Calculated properties

crystal  symmetry  system  functional  remark  result  experiment
D019 YAl3(10-10) surface  P6_3/mmc  -  r²SCAN  -  surface formation energy 1.14 J m-2  -
triclinic Gd8Ti4O19  P-1  -  r²SCAN  -  bulk modulus B 136 GPa  -
Mg20Ti7O26  R3m  -  HSE06  -  calculated Eg (direct) 1.26 eV  -
monoclinic Ce2ZrO6  C2/c  -  r²SCAN  -  calculated band gap 2.22 eV  -
monoclinic Na2SnO3  C2/c  -  HSE06  -  calculated band gap 4.39 eV  band gap = 4.2 eV (powder, diffuse reflectance at room temperature)
Ga2O3  P-3m1  -  r2SCAN+rVV10  -  rigidity modulus 27 GPa; Young's modulus 73 GPa  Ga2O3 (β, C2/m): shear modulus = 88 GPa (single crystal), Young's modulus = 261 GPa (single crystal, thin suspended crystal, nanomechanical resonator)
rhombohedral Ba8PdTa16O24(PO3)(PO4)15  R3  -  HSE06  -  calculated band gap 2.53 eV  -
cubic Cs2AgYF6  Fm-3m  -  r2SCAN+rVV10  -  magnetic moment 0.00 μ_B/atom  -
LaTaC2  R-3m  (11-23) surface  r2SCAN+rVV10  -  surface formation energy 1.17 J m-2  -
tetragonal MnRu2Ga3  P4/mmm  -  r²SCAN  -  heat of formation -0.32 eV per atom  -
Nb4CH3S8  R3m  -  vdW-DF3-opt2  -  exfoliation energy per unit area 14.0 meV/Å²  -
monoclinic SiAsS(001) surface  P2/m  -  r2SCAN+rVV10  -  EA (semi-local DFT) 4.23 eV; ionization potential (semilocal DFT) 5.15 eV  -
Ti15S16  Cm  -  r²SCAN  -  heat of formation -1.62 eV per atom  -
Sb3TeSe3  I-43m  -  r2SCAN+rVV10  -  calculated band gap 0.00 eV  -
tetragonal CaCoPt4AuSn(112) surface  P4/mmm  -  r²SCAN  on (112), O next to Ca and Pt, H to Pt  H2O dissociated-state energy with the fragments next to each other (r2SCAN meta-GGA) -0.66 eV  -
Sc4Hf11NbN16  P4/mmm  -  LDA  -  rigidity modulus 185 GPa; Young's modulus 457 GPa  -
triclinic AlMo7Si15PO48  P1  -  r2SCAN+U  the magnetic order is undecided  highest magnetic moment on any atom 1.06 μB; magnetisation μ0M 0.08 T; magnetic energy difference ΔE = E_other − EFM (lowest-energy other order) -12.4 meV per magnetic atom  -
WRh2Zn  Fm-3m  -  r²SCAN  -  cell volume per atom 14.3 Å3/atom  -
trigonal WSeS  P321  -  optB86b-vdW  -  magnetic moment 0.00 μ_B/atom  -
tetragonal Sc6Al4N3  P4/mmm  -  r²SCAN  the magnetic order is undecided  highest magnetic moment on any atom 0.24 μB; magnetisation μ0M 0.03 T; abs((N_↑ − N_↓)/(N_↑ + N_↓)) at EF 5 %  -
monoclinic Ba4Ta2S9  C2/c  -  r²SCAN  -  cell volume per atom 28.1 Å3/atom  -
Pd5B2  C2/c  (110) surface  r²SCAN  -  surface formation energy 1.71 J m-2  -
L12 ScAl3  Pm-3m  -  r²SCAN  -  bulk modulus B 94 GPa  bulk modulus = 91.5 GPa (L12 ordered cubic, 298 K)
orthorhombic AlCrTi2Ta2O12  Cmmm  -  HSE06  -  heat of formation -2.96 eV per atom  -
Cs12LiAg5BiTa5Te24  F222  neutral Ag vacancy  r²SCAN  -  vacancy-induced change in total magnetic moment 0.78 μB  -
GeSiB6  Imma  -  r²SCAN  -  magnetic moment 0.00 μ_B/atom  -
orthorhombic Ba4ZnO5  Imm2  -  r²SCAN  -  E_hull (compound itself excluded from the hull) 81 meV/atom  -
BaLa5Te8  I-4  -  r2SCAN+rVV10  -  magnetic moment 0.00 μ_B/atom  -
NiSn3As4  I-42m  -  r2SCAN+rVV10  -  bulk modulus B 64 GPa  -
KBa(NH)(NH2)  P21/m  -  vdW-DF3-opt2  -  magnetic moment 0.00 μ_B/atom  -
cubic PbWO4  P2_13  -  r²SCAN  -  cell volume per atom 16.8 Å3/atom  PbWO4 (I41/a): volume = 14.99 Å³/atom (290 K, diffraction)
CrRu15GaGe15  R3  -  r2SCANh  -  highest magnetic moment on any atom 3.10 μB; magnetisation μ0M 0.00 T  -